Simulation summary

Calculations on the (110) surface of Pt2PdCu3 (P4/mmm) (5.8 Å film) with HSE06 hybrid DFT yield a computed band gap Eg of 0.00 eV.
With GGA-PBEsol, we obtain for Hf substituting for In (HfIn) in AuIn2 (Fm-3m) (with 12.5% hafnium) a DOS within ~0.4 eV of EF of 0.412 states/eV per atom.
Calculations on Bi2Ge2O7 (C2/m) with EV93 yield an effective mass of electrons of 0.58 m0.
With DFT-LDA, we obtain for a neutral Li vacancy defect (VLi) in a sheet of LiSnBr3 (simulation box of 20 atoms) (remark: doubtful) an electron work function of 6.10 eV.
Calculations on the (001) surface of Zr2InN (Cmcm) (4.6 Å film) with r²SCAN+SOC yield an electron work function of 3.43 eV.
Calculations on TiCu4Al (Cmmm) with r2SCAN meta-GGA yield a DOS within ~0.4 eV of EF of 0.296 states/eV per atom.
With SG4, we obtain for Te substituting for As (TeAs) in In4PAsSb2 (Amm2) (on 1 of 4 sublattice sites) (remark: doubtful: it includes the strain energy of another functional's geometry) a substitution energy of 0.12 eV.
With GGA-PBEsol, we obtain for Ga2AlN3 (C222_1) a computed smallest valence-to-conduction band gap at the same k-point of 2.445 eV. Experimentally, Ga2AlN3 (alloy, P63mc) has a band gap of 4.09 eV (film, photoluminescence peak).
Calculations on Ti2AgAu3Ga2 (P4mm) with r2SCAN meta-GGA yield a DOS within ~0.4 eV of EF of 0.511 states/eV per atom, a spin polarisation near the Fermi level of 14.39 %, a largest on-site spin moment of 0.923 Bohr magnetons and a ΔE_mix vs. P4/mmm TiAu2Ga and P4/mmm TiAg2Ga of -9.311 meV per atom.
With r2SCAN meta-GGA, we obtain for Nb4NiP (P4/mcc) a cell length a of 6.147 Å and a cell length c of 4.955 Å.
Calculations on IrRuRh4Ni2Al8 (Imm2) with r2SCAN meta-GGA yield a formation energy of -0.98 eV/atom.
Calculations on the Al3AsSb2(10-10) surface (P6_3mc) (thickness t = 11.0 Å) with r2SCAN meta-GGA yield an ionization potential of 5.02 eV.
With vdW-DF-cx, we obtain for Zr substituting for Mg (ZrMg) in pyrite-type MgO2 (on 1 of 8 sublattice sites) a computed width of the largest electronic gap close to EF of 2.000 eV and a computed ε(lowest unoccupied) − ε(highest occupied) of 2.000 eV. In the lab, MgO2 (Pa-3) shows an optical gap of 4.41 eV (nanostructure, UV-Vis absorption).
Calculations on Hf2ZrNi (P4/mmm) with optB88-vdW yield a DOS within ~0.4 eV of EF of 0.941 states/eV per atom.
With r²SCAN+rVV10, we obtain for a neutral Al vacancy defect (VAl) (8-fold site) in Ni3Cu3Al2 (R3m) (simulation box of 32 atoms) a DOS within ~0.4 eV of EF of 0.559 states/eV per atom.
Calculations on vanadium substituting for Ti (5-fold site) in Ti5P3 (P6_3/mcm) (on 1 of 20 sublattice sites) with GGA-PBEsol yield a DOS within ~0.4 eV of EF of 0.844 states/eV per atom.